Within PBEsol, zinc-blende MgTe (under biaxial strain of +1.6% in the (001) plane, other dimensions fixed) is found to have a lowest optical phonon frequency at Γ (imaginary shown as negative) of 225.9 cm^-1, a mean clamped-ion dielectric constant of 5.583, a long-wavelength index of refraction (isotropic average) of 2.363 and a birefringence (ne − no) of -0.005. Within HSE06, CaPdAgZn (space group R3m, #160) is found to have a computed VBM–CBM gap of 0.0 eV. ScIr2AgB2 (space group Cmmm) was studied in HSE06, where its formation energy equals -0.3 eV per atom. Within PBEsol, YAu3P (space group P4mm, #99) is found to have a lowest optical phonon frequency at Γ (imaginary shown as negative) of 66.53 cm^-1. Within HSE06, Mg3V2O8 (space group Cmce, #64) (under biaxial strain of +1.5% in the (100) plane, other dimensions fixed) is found to have a computed lowest direct band-gap energy E_dir of 4.917 eV. Experiment gives unstrained Mg3V2O8 (Cmce) an optical gap of 3.85 eV (fundamental absorption boundary, optical absorption). MgCuP (space group P-62m, #189) was studied in r2SCAN+rVV10, where its computed VBM–CBM gap equals 0.0 eV. Within r2SCAN, RbCaH3 (space group Pm-3m, #221) is found to have a lowest optical phonon frequency at Γ (imaginary shown as negative) of 105.9 cm^-1. GaAl4N5 (space group R3m, #160) was studied in WC (remark: doubtful: it includes the strain energy of another functional's geometry), where its formation energy equals -1.5 eV per atom. In2Al2N3As (space group Cmm2, #35) was studied in SG4, where its atomic volume equals 15 Å³/atom. NbPtGa (space group F-43m, #216) was studied in r2SCAN, where its lattice parameter a equals 6.026 angstrom, its crystal density equals 10.86 g cm⁻³, its average nearest-neighbor distance equals 2.609 angstrom, its shortest Ga–X distance (X in the first shell) equals 2.609 angstrom and its longest Ga–neighbour distance in the first coordination sphere equals 2.609 angstrom. Cd3ZnS2Te2 (space group P3m1, #156) (pressurized to 3 GPa) was studied in Stillinger-Weber (force field), where its lowest optical phonon frequency at Γ (imaginary shown as negative) equals 44.63 cm^-1. Within PET-OMAD-S (machine-learned potential), Cd2HgS2Se (space group P1, #1) is found to have a formation energy of -0.4 eV per atom. Within PBEsol, AgPb2Br5 (space group C2/c) (at 2 GPa) is found to have an atomic volume of 27 Å³/atom. Experimentally, AgPb2Br5 (C2/c) at ambient pressure has a volume of 29.22 Å³/atom (diffraction). Within HSE06, BaN2 (space group C2/c) (on the lattice of RaN2) (remark: without LO-TO splitting) is found to have a highest-frequency Γ mode without LO–TO splitting of 1663 cm^-1. BaCrO3 (space group Pm-3m, #221) (cell parameters taken from BaMoO3) was studied in r2SCAN+SOC, where its net spin moment equals 0.4 Bohr magnetons per atom. TaNi2As2 (space group P-3m1) was studied in PBEsol, where its computed VBM–CBM gap equals 0.0 eV.